First-principles data

| Compound | Space group | Functional | Remark | Result | measured |
|---|---|---|---|---|---|
| YCo$_{4}$Ga | F$\bar{4}$3m, no. 216 | GGA-PBEsol | - | bulk elastic modulus 149 GPa | - |
| MgTe | R3m, no. 160 | r2SCAN+D4 | - | low-frequency dielectric constant 7.2 | MgTe (β, wurtzite, P63mc): static permittivity 6.1 |
| MgHf$_{3}$O$_{4}$ | Pm$\bar{3}$m, no. 221 | SCAN | - | volume 11.3 Å³ per atom | - |
| ordered Rb$_{0.5}$K$_{0.5}$CdSb | P$\bar{3}$m1, no. 164 | GGA-PBEsol | - | bulk elastic modulus 24 GPa | - |
| ZnRh$_{2}$In | Fm$\bar{3}$m, no. 225 | r²SCAN | doubtful | average v$_{F}$ 7.047 10⁵ m/s | - |
| InGa3PSb3 | Pmm2 | r²SCAN | - | lattice parameter a 4.280 angstrom; lattice parameter b 4.283 angstrom; c-axis length 12.21 angstrom; ρ$_{calc}$ 5.344 g/cm³; avg. NN distance r$_{NN}$ 2.595 angstrom | - |
| Ni$_{3}$Pd | Fmmm, no. 69 | GGA-PBEsol | - | magnetization M 0.58 μ_B/atom | Ni0.75Pd0.25 (alloy, Fm-3m): saturation moment per atom 0.59 μB |
| CdSn$_{2}$I$_{6}$ | C2/m, no. 12 | rVV10 | - | E$_{f}$ -0.89 eV per atom | - |